When TiPt6Sb [R-3m] (spin-paired calculation) is calculated with r²SCAN, the atomic volume is 15.9 A^3/atom. We ran the study of doping limits (r2SCAN, against HSE06's band edges) on CaAu3Ta6Nb5O30 [R3] and found that its p-type pinning energy relative to the VBM is -0.23 eV. We ran r2SCAN+rVV10 on Na5Fe4(AsO4)5(SeO4) [I-4c2] and found that its bulk elastic modulus is 101 GPa. When the (112) surface of Li12InAl3Sb8 [P-4] is calculated with r2SCAN+rVV10 (remark: may be polar), the surface energy γ is 0.55 J/m2. When Ba5Hg3O [P4/mmm] is calculated with r2SCAN+rVV10, the G-modulus is 15 GPa and the modulus of elasticity is 37 GPa. We ran r2SCAN+D4 on ZrNbTe4 [Cmcm] and found that its net spin moment is 0.00 μ_B/atom. We ran the study of a defect (r2SCAN, along one configuration coordinate) on P_{S} in NaAgBeSiS4 [I-4] and found that its width of the acceptor-related luminescence band at room temperature is 0.45 eV and its defect Huang-Rhys factor S is 15.1. We ran r²SCAN on HfAl4C4 [P63mc] (temperature: 300, doping: 20) and found that its Fermi surface complexity factor at 300 K for an electron concentration of 10²⁰ cm⁻³ is 10.1, its ratio of the maximum n-type power factor along the best axis to the worst-axis power factor at the same carrier concentration and 300 K is 1000, its Fermi surface complexity factor at 300 K for a hole concentration of 10²⁰ cm⁻³ is 1.8, its thermoelectric power factor (PF) anisotropy ratio, best/worst axis, with hole doping optimised for the best axis (T = 300 K) is 3.1 and its two-signed thermopower at 300 K is 336 μV/K. We ran r²SCAN on ordered Cd0.5Zn0.5In2Se2S2 [F-43m] and found that its ΔH_f is -0.77 eV atom⁻¹. When LiNbO3-type NiTiO3 is calculated with r2SCAN+U, the maximum local moment m_max is 1.67 μB, the μ_0M is 0.00 T and the FM stabilisation energy against the most favourable competing order is -7 meV per magnetic atom. Experimentally, NiTiO3 (trigonal, R-3) has an ordered moment of 2.2 μB (for Ni, 4.2 K). Experimentally, NiTiO3 (R-3) has a saturation moment per atom of 0.446 μB (in a saturating field, 1.5 K, pulsed-field magnetisation). We ran r2SCAN+rVV10 on Rb4LiSc2CuP4 [I222] and found that its calculated energy gap is 1.05 eV. We ran r2SCAN+rVV10 on Ba2MgS3 [Pnma] and found that its D_calc is 4.00 g/cm³, its energy relative to competing phases is 0 meV per atom and its cohesive energy is 4.77 eV atom⁻¹. When the (100) surface of K2AuAs [Cmcm] is calculated with r²SCAN, the surface energy γ is 0.29 J/m2. We ran r2SCAN+rVV10 on Y2MgTe4 [R-3m] (element: Te) and found that its formation energy of a surface Te vacancy is 3.69 eV. We ran r2SCAN+U on Mg6MnVO8 [Fm-3m] and found that its atomic volume is 9.7 A^3/atom. When Ni9AlSi2 [P-3m1] is calculated with r²SCAN, the net spin moment is 0.12 μ_B/atom.